We ran evGW0@r2SCAN on AgC₂N₃ [Cmcm, no. 63] and found that its calculated min. direct gap is 5.117 eV. We ran LDA on KRbS [P6₃/mmc, no. 194] and found that its calculated E_gap is 1.97 eV. When Ga₂AlN₂As [Cm, no. 8] is calculated with PET-OMAD-S (machine-learned potential), the compression modulus is 129 GPa. When BaCa₂SeO₆ [R3̄, no. 148] (biaxial ε∥ = -1%, (0001) plane) is calculated with r2SCAN, the perpendicular strain ε⊥ along the (0001) normal is 0.613 %. When ordered Sc₀.₅In₀.₅N [R3̄m, no. 166] (5 GPa) is calculated with r2SCAN, the calculated E_gap is 2.28 eV. When CoPt₂Cu₃ [Cmcm, no. 63] is calculated with MACE-MPA-0 (machine-learned potential), the atomic volume is 13.2 Å³ per atom. We ran PET-OMat-S (machine-learned potential) on Cu₈Co [I4/mmm, no. 139] and found that its E_form is 0.07 eV/atom. When Zn₃CdBi₂P₂N₈ [P1, no. 1] is calculated with r2SCAN+SOC, the E_form is -0.10 eV/atom. When Ta3Nb4 [I4/mmm] (-0.8% biaxial strain in the (001) plane) is calculated with r2SCAN (remark: without LO-TO splitting), the highest optical phonon frequency at Γ is 202 cm-1. When InGaAl₂Sb₃As [Cm, no. 8] is calculated with MACE-MPA-0 (machine-learned potential), the arithmetic mean of the Voigt and Reuss shear moduli is 20.25 GPa, the Young's modulus E in the Hill approximation is 53.34 GPa, the Γ-point frequency of the computational cell's topmost phonon branch is 209.5 cm-1, the ν_VRH is 0.317, the polycrystalline longitudinal sound velocity is 3.569 km/s and the aggregate shear-wave velocity VS is 1.848 km/s. When CuHgAs [P6₃mc, no. 186] is calculated with HSE06 (remark: doubtful: it relaxed to a cell whose proportions differ from the given one's by over 8%), the density of states within about 0.2 eV of the Fermi energy is 0.181 states/eV per atom. We ran r2SCAN+rVV10 on Al₂GaB₆ [R3̄m, no. 166] and found that its calculated E_gap is 0.00 eV. We ran HSE06 on Pb₆Se₅ [C2/m, no. 12] and found that its E_form is -0.44 eV/atom. We ran LDA on SrCa₂O₃ [P3̄m1, no. 164] and found that its orientationally averaged effective hole mass (harmonic average) is 0.821 mₑ. We ran PBEsol on In4PAs2Sb [P-42m] and found that its single-crystal elastic constant C44 is 33.18 GPa, its ν_VRH is 0.298, its Vickers hardness predicted by an empirical model is 3.805 GPa, its polycrystalline longitudinal sound velocity is 4.006 km/s, its aggregate shear-wave velocity VS is 2.150 km/s and its Debye temperature from elastic constants is 232.6 K. When HfVI₆ [C2/m, no. 12] (biaxial ε∥ = +0.75%, (0001) plane) is calculated with r2SCAN+D3(BJ), the maximum first-shell bond length around hafnium is 2.842 angstrom and the perpendicular strain ε⊥ along the (0001) normal is -0.105 %. When MnCo₂Al₄ [R3̄m, no. 166] is calculated with MACE-MPA-0 (machine-learned potential) (remark: not the ground state), the atomic volume is 13.4 Å³ per atom. When P2O2S [P-3m1] is calculated with PBEsol, the density of states within about 0.2 eV of the Fermi energy is 0.190 states/eV per atom, the single-crystal elastic constant C11 is 41.11 GPa, the single-crystal elastic constant C12 is 31.72 GPa, the single-crystal elastic constant C13 is 4.95 GPa, the single-crystal elastic constant C33 is 108.4 GPa and the single-crystal elastic constant C44 is 19.00 GPa. We ran r2SCAN on BaSrSn₂N₄ [I4̄, no. 82] (-1% [110] uniaxial strain) and found that its atomic volume is 17.8 Å³ per atom. When 1T-VS₂ (+3.38% [112̄0]/[0001] shear strain) is calculated with PBEsol+SOC, the density of states within about 0.2 eV of the Fermi energy is 0.621 states/eV per atom, the largest on-site spin moment is 0.538 μ_B and the maximum absolute m_orb over all atomic sites is 0.006 μ_B. We ran PBEsol on Cd₃Ag [Cmmm, no. 65] and found that its atomic volume is 19.2 Å³ per atom. We ran evGW0@r2SCAN on NaCuC₂ [P4/mmm, no. 123] (-0.5% [100] uniaxial strain) and found that its calculated E_gap is 2.21 eV. When ordered Sn₀.₅Ge₀.₅ [Pmna, no. 53] (under uniaxial strain of +2% in the [010] direction, other dimensions fixed) is calculated with PBEsol, the density of states within about 0.2 eV of the Fermi energy is 0.112 states/eV per atom, the strain energy per atom is 3.231 meV/atom and the σ_uniaxial (tensile > 0) is 1.842 GPa. We ran LDA on AsP [P3̄m1, no. 164] (remark: doubtful: it relaxed to a cell whose proportions differ from the given one's by over 8%) and found that its lowest q = 0 optical phonon frequency ν_opt (minus sign if imaginary) is 50.71 cm-1. We ran evGW@r2SCAN on BaGeAs₂O₈ [C2/m, no. 12] (biaxial ε∥ = -2%, (001) plane) and found that its calculated E_gap is 6.97 eV. We ran HSE06 on SnSi₃CGe₃ [Amm2, no. 38] and found that its E_form is 0.48 eV/atom. When NbGa [Cmcm, no. 63] is calculated with PBEsol (remark: without LO-TO splitting), the highest optical phonon frequency at Γ is 304 cm-1. We ran r2SCAN on ZrGeO₄ [I4₁/amd, no. 141] and found that its density ρ is 5.339 g cm⁻³, its ⟨dNN⟩ is 1.810 angstrom, its cell parameter a is 6.716 angstrom, its unit-cell parameter c is 6.286 angstrom and its avg. distance from Ge to its 4 NNs is 1.747 angstrom. As measured, it has a = 6.694, c = 6.265 Å (powder, X-ray diffraction). When Cs₂AsBr₅ [I4mm, no. 107] is calculated with BLYP, the arithmetic mean of the Voigt and Reuss shear moduli is 3.01 GPa, the Young's modulus E in the Hill approximation is 7.68 GPa, the single-crystal elastic constant C11 is 10.02 GPa, the single-crystal elastic constant C12 is 3.33 GPa, the single-crystal elastic constant C13 is 3.80 GPa and the single-crystal elastic constant C33 is 9.80 GPa. When Hf₂AlSi₂ [Immm, no. 71] is calculated with HSE06, the atomic volume is 16.7 Å³ per atom. We ran HSE06 on In₃AlAs₃Sb [Pmm2, no. 25] and found that its compression modulus is 58 GPa. When wurtzite InSb [P63mc] (+1.5% uniaxial strain along [0001], other dimensions held) is calculated with PBE0, the calculated E_gap is 0.83 eV. Experimentally, unstrained InSb (ZnS type, F-43m) has a band gap of 0.17 eV (298 K).